Calculated properties

Mg2NiSn in F-43m by r2SCAN -> calculated electronic band gap 0.00 eV
AsB2P in I-42d by HSE06 -> calculated electronic band gap 1.86 eV
LiAgSn2F10·2H2O in P1 by HSE06 -> calculated electronic band gap 3.91 eV
FeMnO6Sb in Pmn2_1 by r²SCAN+U -> calculated electronic band gap 1.37 eV
RbNaCoMnSe3 in Pccn by r2SCAN -> calculated electronic band gap 1.08 eV
ordered Ba0.5Ca0.5B2C2 in P4/mbm by HSE06 -> calculated electronic band gap 0.00 eV
chalcopyrite MgSiAs2 in I-42d by G0W0 with spin-orbit coupling -> calculated electronic band gap 2.05 eV [experiment: band gap = 1.83 eV]
H10Y7Zn2 in I4/mmm by PBEsol -> calculated electronic band gap 0.00 eV
BaCdFP in R-3m by HSE06 -> calculated electronic band gap 1.92 eV
N3VW in Pca2_1 by r²SCAN+rVV10 -> calculated electronic band gap 0.42 eV
Y2Ge in I4/mmm by r2SCAN -> calculated electronic band gap 0.00 eV
O6TiZr2 in I4_1/amd by HSE06 -> calculated electronic band gap 3.71 eV
F6NbZn in P-1 by r2SCAN -> calculated electronic band gap 2.85 eV
CaSn2 in P6_3/mmc by HSE06 -> calculated electronic band gap 0.00 eV
Mn3P3Sc in P2_1/m by r²SCAN+rVV10 -> calculated electronic band gap 0.00 eV
GaSi2 in Pmna by r2SCAN -> calculated electronic band gap 0.00 eV